HSE gives SrGaGeH [No. 156] a calculated bandgap energy of 1.0 eV.
r²SCAN0 gives Ca16CeZr15O48 [P-1] a heat of formation of -3.6 eV/atom.
r²SCAN gives a (110)-oriented FeCuGa surface [No. 129] a workfunction of 4.7 eV.
HSE gives γ-AlH<sub>3</sub> a calculated bandgap energy of 4.4 eV. Measurements on AlH3 (R-3c) find an optical gap of 3.72 eV (powder, UV-vis diffuse reflectance absorption edge).
HSE gives SmAgO<sub>2</sub> [No. 166] (remark: without spin-orbit coupling) a smallest vertical energy difference, up to 5 eV, between the electron band and the next band near the conduction band edge in HSE06 of 2.95 eV.
r²SCAN gives ScRh3Sn2 [P-3m1] a D<sub>calc</sub> of 9.79 g/cm³, a decomposition energy (negative if stable) of 60 meV per atom, a cohesive energy E<sub>c</sub> of 5.21 eV/atom and a DOS at the Fermi level of 0.63 per eV per atom.
r²SCAN+rVV10 predicts that RbHf<sub>4</sub>S<sub>8</sub> [No. 166] has a volume per atom of 28 Å³ per atom.
r²SCAN predicts that Mg<sub>16</sub>Pt<sub>48</sub>B<sub>8</sub>O [No. 44] (treated as non-magnetic) has a D<sub>calc</sub> of 15.21 g/cm³, a cohesive energy E<sub>c</sub> of 5.44 eV/atom and a DOS at the Fermi level of 0.423 per eV per atom.
r²SCAN predicts that CaGdZn4 [Imm2] has a heat of formation of -0.4 eV/atom.
r²SCAN+rVV10 gives a (110)-oriented bcc W surface a workfunction of 5.0 eV. Experimentally, the (110) surface of W (Im-3m) has a work function of 5.25 eV ((110) face, clean surface before Cs exposure).
r²SCAN+rVV10 predicts that La<sub>3</sub>PtSi<sub>3</sub> [No. 44] has a bulk elastic modulus of 82 GPa.
RPBE predicts that a (102)-oriented Co<sub>2</sub>ZnSi surface [No. 123] (remark: on (102), next to Co) has an activation barrier E<sub>a</sub> for dissociating gaseous H<sub>2</sub>O on the surface, calculated with the RPBE functional of 0.69 eV, a dissociation barrier of adsorbed H<sub>2</sub>O (RPBE) of 0.76 eV and a transition-state energy E<sub>TS</sub> for dissociative adsorption of H<sub>2</sub>O with the RPBE functional of 0.687 eV.